DFT results

Within PET-OMat-S+D3(BJ) (machine-learned potential), GaSc5N6 (P-6m2, hexagonal) is found to have a mean atomic volume of 13 Å³ per atom.
Within PBEsol, InAl3P4 (Pm, monoclinic) (at 0.5 GPa) is found to have a harmonic average of the effective mass of holes over crystal directions of 0.371 m₀.
Within PBE, ScPb3B3 (R3m) (on the lattice of ScGa3B3) is found to have a DOS within ~0.2 eV of E_F of 0.609 states/eV per atom.
Within SevenNet-l3i5 (machine-learned potential), Na2SeO4 (Fddd, orthorhombic) is found to have an enthalpy of formation of -1.4 eV atom⁻¹. Experiment gives it a formation enthalpy of -258 kcal/mol (298 K).
Co3NiCu2 (Cm) was studied in EAM (force field), where its mean atomic volume equals 11 Å³ per atom.
In2GaAlS6 (P-6m2, hexagonal) was studied in MACE-MPA-0+D3(BJ) (machine-learned potential), where its enthalpy of formation equals -0.8 eV atom⁻¹.
Hf2NbN3 (I4/mmm) was studied in r2SCAN (remark: doubtful: it includes the strain energy of another functional's geometry), where its enthalpy of formation equals -1.7 eV atom⁻¹.
Within HSE06@PBE, Zn2GaAl3O8 (Cm, monoclinic) (-3% uniaxial strain along [001], other dimensions held) is found to have a calculated band gap E_g of 4.2 eV.
YSc2N3 (P-3m1) was studied in LDA, where its enthalpy of formation equals -2.3 eV atom⁻¹.
Within GW (G₀W₀@PBE), HfZr3O8 (P-4m2, tetragonal) (-3% uniaxial strain along [110]) is found to have a calculated minimum direct band gap of 5.656 eV.
Within rigid-ion Morse (force field), ringwoodite (Mg2SiO4) is found to have a mean atomic volume of 10 Å³ per atom. Experimentally, it has a volume of 9.36 Å³/atom (diffraction).
Mn2ZnTe3 (P-3m1, trigonal) was studied in LDA, where its magnetic moment per atom equals 1.2 μB/atom.